DFT results

When rock-salt stannous telluride(001) surface in Fm-3m (12.6 Å film) is calculated with revPBE (remark: doubtful: the k-points may have missed a band edge, or a crossing of bands), the ionization energy is 3.99 eV. When Ge2CO2 in I-4m2 is calculated with HSE06, the calculated min. direct gap is 2.772 eV. We ran PBEsol on the S_Br defect in matlockite-type PbFBr (1 in 8) and found that its total spin moment per cell is 1 Bohr magnetons and its maximum site-projected spin moment is 0.610 Bohr magnetons. When RbLiF2(001) surface in C2/c (11.6 Å film) is calculated with PBEsol, the calculated energy band gap is 5.25 eV. When the Pb_Ga defect (next to 3 As and 1 Sb) in Ga3SbAs2 in P3m1 (8.33% Pb) is calculated with HSEsol (remark: doubtful), the total spin moment per cell is 0.000 Bohr magnetons and the maximum site-projected spin moment is 0.000 Bohr magnetons. We ran PBEsol on L12 Pd3Fe and found that its mean atomic volume is 14.0 A^3/atom. We ran rev-vdW-DF2 on In2AlP2As(010) surface in Imm2 (12.4 Å film) and found that its electron affinity (EA) is 4.22 eV. We ran PBE on the Va_P (q = 0) defect (next to 4 Nb and 2 Ta) in TaNbP2 in Imm2 (36-atom cell) and found that its average nearest-neighbor outward relaxation at the defect site is 0.011 angstrom and its largest host-atom relaxation distance is 0.053 angstrom. When TaZrTe2S2 in P2/m is calculated with vdW-DF-cx, the formation energy from the elements is -1.03 eV/atom. When the Zn_Co defect (4-fold site) in cobalt(II,III) sulfide in I41/amd (1 in 12) is calculated with PBE, the D(E) averaged from about 0.4 eV below to about 0.4 eV above E_F is 0.615 states/eV per atom, the DOS spin polarization near E_F is -6.08 %, the total spin moment per cell is 1.247 Bohr magnetons and the maximum site-projected spin moment is 0.650 Bohr magnetons. When ZnGeNAs in P3m1 is calculated with PBE, the calculated highest occupied to lowest unoccupied eigenvalue gap is 0.000 eV. We ran PET-OMAD-S (machine-learned potential) on the Va_N (q = 0) defect in Hf4C3N in R-3m (32-atom cell, from the pure elements) and found that its formation enthalpy is 3.99 eV. When Fe2TeS3 in Pm is calculated with r2SCAN (remark: doubtful: it includes the strain energy of another functional's geometry), the mixing energy relative to FeTe2 and FeS2 in the Pnnm structure is 110.5 meV per atom. When the (001) surface of Au in Fm-3m (8.3 Å film) is calculated with PBEsol, the WF is 5.19 eV. Experiment gives it a work function of 5.47 eV (fcc, single crystal, (001) face). We ran PBEsol on CaPbF4 in P21/m and found that its harmonic mean of the directional hole effective masses is 2.678 m_0. When MgCdSe2(11-20) surface in R3m (6.5 Å film) is calculated with PBE+D3(BJ), the electron affinity (EA) is 3.78 eV. When a nanosheet of Ga2TeSe in R3m (2 layers) is calculated with HSE06@PBE, the calculated min. direct gap is 1.607 eV. When GaTe0.5Se0.5 (alloy, monoclinic, C2/m) is measured, the band gap is 1.8 eV (nanostructure, photoluminescence). When CdZn4Se5(100) surface in I-4m2 (6.2 Å film) is calculated with LDA, the ionization energy is 5.69 eV. When a sheet of MgZnCl4 in P2/m (2 layers) is calculated with PET-MAD-S 1.6+D3(BJ) (machine-learned potential), the cleavage energy is 0.24 J m-2. When HgZnSe2 in R3m is calculated with PBE, the lattice parameter a is 4.233 angstrom and the c-axis lattice parameter is 20.94 angstrom. We ran rSCAN on a neutral Ge vacancy (site 2 of 3) in Ge3Si7 in P1 (30-atom cell) (remark: doubtful) and found that its total spin moment per cell is 0.167 Bohr magnetons and its maximum site-projected spin moment is 0.037 Bohr magnetons. When the Va_Pb (q = 0) defect in cotunnite (plumbous chloride) in Pnma (24-atom cell, Cl-rich) is calculated with r²SCAN+rVV10 (remark: doubtful: it includes the strain energy of another functional's geometry), the formation enthalpy is 0.62 eV. We ran r2SCAN on Hf3Zr3SiC2N3(010) surface in Cm (10.0 Å film) and found that its WF is 2.88 eV. When Y5In3O12 in P1 is calculated with PBEsol, the bulk elastic modulus is 154 GPa.